First-principles data

* CoCeSb2 [P4/nmm], -0.8% biaxial strain in the (110) plane: PET-OMat-S (machine-learned potential) strain energy 1.515 meV per atom, average in-plane stress (σ_xx + σ_yy)/2 (tensile > 0) -1.323 GPa
* Ca6Eu [R-3], +1.2% biaxial strain in the (0001) plane: DFT-PBEsol (remark: doubtful: the average over energy may be far from the value at the Fermi level itself, and can even change the other way) electronic density of states near the Fermi level (within about 0.2 eV) 1.414 states/eV per atom
* NiCo4Ge2 [R-3m], +0.75% biaxial strain in the (0001) plane: DFT-PBEsol out-of-plane strain normal to (0001) -0.452 %
* Al6N5P [R3]: DFT-HSE06 density 3.111 g/cm3, average nearest-neighbor distance 1.934 Å, length of lattice vector a 5.590 Å, lattice parameter c 15.56 Å, ⟨d⟩ from the P site to its 4 NNs 2.228 Å
* LuLa5As6 [C2/m]: SevenNet-0 (machine-learned potential) arithmetic mean of the Voigt and Reuss shear moduli 27.33 GPa, E_VRH 71.73 GPa, Poisson's ratio (Hill) 0.312, speed of sound (longitudinal, polycrystalline) 3.940 km/s, v_t (polycrystal) 2.060 km/s, Debye temperature Θ_D from the average sound velocity 225.0 K
* KHBr2 [R-3m]: DFT-PBEsol Debye temperature Θ_D from the average sound velocity 83.88 K
* ZrHfAsP [P-6m2]: DFT-HSE06 elastic stiffness c33 255.7 GPa, elastic stiffness c44 133.3 GPa, Poisson's ratio (Hill) 0.255, speed of sound (longitudinal, polycrystalline) 5.555 km/s, v_t (polycrystal) 3.186 km/s, Debye temperature Θ_D from the average sound velocity 395.5 K
* Na2PbHfSe4 [P2/m]: DFT-PBEsol calculated E_g 0.30 eV
* AlW6Nb [R-3m]: r2SCAN+SOC volume per atom 16.0 Å³/atom
* Mg3Cd3Se2Te4 [Cm]: DFT-r2SCAN electron effective mass m* 0.16 m0
* AuNaS2 [Cmcm]: PET-OMat-S (machine-learned potential) volume per atom 26.7 Å³/atom
* MnK2CsSe4 [I-42m]: RS-DDH calculated E_g 1.63 eV
* ZnAl5Ag12 [P-62m]: MACE-MPA-0 (machine-learned potential) volume per atom 16.8 Å³/atom
* MgVO2 [C2/m]: DFT-r2SCAN net spin moment 0.00 Bohr magnetons per atom
* WMoGeSi3 [P4mm], +0.75% biaxial strain in the (001) plane: DFT-r2SCAN volume per atom 14.0 Å³/atom
* AgFr2Cl6 [Fm-3m], at 3 GPa: DFT-r2SCAN calculated E_g 0.00 eV
* ZnNi3La2Sb4 [P-4m2]: OFR2 (remark: doubtful: it includes the strain energy of another functional's geometry) formation energy from the elements -0.68 eV per atom
* cubic CsPbBr3 [Pm-3m], +1% uniaxial strain along [110]: DFT-r2SCAN electron effective mass m* 0.23 m0
* CsVCl6 [R-3m]: DFT-r2SCAN electron effective mass m* 1.33 m0
* NbAgS3 [P2_1/m]: r2SCAN+D3(BJ) strong-absorption onset (α = 10 μm⁻¹) 1.092 eV, R at 589 nm 35.58 %, refractive index n (λ = 589 nm) 3.192, imaginary part of the refractive index at 589 nm 1.499, refractive index n (λ = 193 nm) 1.583, imaginary part of the refractive index at 193 nm 1.749
* AlRh4Nb [F-43m]: DFT-r2SCAN Poisson's ratio (Hill) 0.354, speed of sound (longitudinal, polycrystalline) 5.849 km/s, v_t (polycrystal) 2.780 km/s, Debye temperature Θ_D from the average sound velocity 375.9 K
* Al2ZnN [Cmcm]: DFT-r2SCAN volume per atom 11.9 Å³/atom
* As3Te2S2 [C2/m]: DFT-PBEsol density 5.235 g/cm3, average nearest-neighbor distance 2.552 Å, length of lattice vector a 14.31 Å, b 3.939 Å, lattice parameter c 6.379 Å, β angle of the conventional unit cell 106.2 deg
* Hf6C2B [P-31m], P-31m order with 67% unlike pairs: DFT-r2SCAN length of lattice vector a 5.731 Å, lattice parameter c 5.329 Å, density 12.11 g/cm3, average nearest-neighbor distance 2.279 Å
* Al3Pt [P6_3/mmc]: DFT-r2SCAN formation energy from the elements -0.53 eV per atom
* TaN [P-62m]: DFT-r2SCAN volume per atom 11.4 Å³/atom; vs experimental value: volume = 11.34 Å³/atom (diffraction)
* C18H4Cl4N4S4 [P-1]: r2SCAN+D3(BJ) length of lattice vector a 6.091 Å, b 7.632 Å, lattice parameter c 10.29 Å, density 1.976 g/cm3, average nearest-neighbor distance 1.370 Å; vs experimental value: a = 6.1, b = 7.63, c = 10.25 Å (single crystal, single-crystal X-ray diffraction, on the paper's own axes)
* ScRhGeAl4 [P4/mmm]: DFT-r2SCAN elastic stiffness c33 208.9 GPa, elastic stiffness c44 51.37 GPa, Poisson's ratio (Hill) 0.272, speed of sound (longitudinal, polycrystalline) 6.330 km/s, v_t (polycrystal) 3.545 km/s, Debye temperature Θ_D from the average sound velocity 458.8 K
* Al2Pd4Mg3 [P-3m1]: optB86b-vdW electronic density of states near the Fermi level (within about 0.2 eV) 0.358 states/eV per atom
* PtSnVSe6 [P3m1]: r2SCAN+rVV10 electronic density of states near the Fermi level (within about 0.2 eV) 0.333 states/eV per atom, spin polarisation in the vicinity of the Fermi level 74.02 %, largest on-site spin moment 1.689 μB
* InSe [I4/mmm], -2% biaxial strain in the (110) plane: PET-MAD-S 1.6 (machine-learned potential) volume per atom 24.2 Å³/atom
* Mg4Cd2S5Se [P3m1]: PBE0 calculated E_g 2.98 eV